| formula | symmetry | case | functional | remark | result | experimental value |
|---|---|---|---|---|---|---|
| W3MoO12 | P4mm | neutral Mo-on-W antisite (site 1 of 3), 32-atom cell | r²SCAN+rVV10 | - | computed largest gap near EF 0.478 eV; computed energy separation between the highest filled and lowest empty states 0.478 eV | - |
| MoReS4 | C2/m, No. 12 | freestanding sheet, number of layers: 1 | PBE+D3(BJ) | - | cleavage energy Ecl 0.6 J/m^2 | - |
| FeSe (iron selenide) | P4/nmm, No. 129 | chlorine dopant on a selenium site, with 25% chlorine | LDA | doubtful: the cells may be in different spin or electronic states, so their differences needn't come from the stated change | electronic density of states near the Fermi level (within about 0.4 eV) 0.834 states/eV per atom; spin polarization around the Fermi energy 11.77 %; total spin magnetic moment of the cell 9.413 μB; largest on-site spin moment 2.233 μB | - |
| Be2ZnCd3Te6 | P1, No. 1 | - | PBEsol | - | mean Cd–neighbor distance (4 nearest neighbors) 2.789 Å | - |
| Si5GeC6 | P31m | - | HSE06@PBE | - | computed band gap Eg 1.3 eV | - |
| InScO3 | C2/m, No. 12 | (100) slab, 11.5 Å thick film | PBEsol | - | EA 4.2 eV | - |
| AlSb (aluminum antimonide) | - | (11-20) surface slab, roughly 11 angstroms thick | PBEsol | - | cell length a 7.159 Å; length of lattice vector b 7.533 Å; average nearest-neighbour interatomic distance 2.645 Å; vertical distance between the top and bottom atoms 9.112 Å | - |
| ordered GeTe0.75S0.25 | R3m, No. 160 | - | PBEsol | - | bulk modulus K 45 GPa | - |
| YSc2N3 | C2/m, No. 12 | - | PBEsol | - | computed energy separation between the highest filled and lowest empty states 0.000 eV | - |
| Si3GeSn2 | Imm2 | - | r2SCAN | - | electron effective mass 0.27 mₑ | - |
| Bi2Te3 (bismuth telluride) | R-3m, No. 166 | - | r²SCAN+D4 | doubtful: it includes the strain energy of another functional's geometry | formation energy -0.3 eV atom⁻¹ | formation enthalpy -79.21 kJ/mol (powder, 298 K, EMF of concentration cells) |
| Bi2Sb4Te9 | - | neutral Sb-on-Te antisite (site 3 of 9) in a sheet, 30-atom cell, from the pure elements | SevenNet-0 (machine-learned potential) | - | E_f 0.7 eV | - |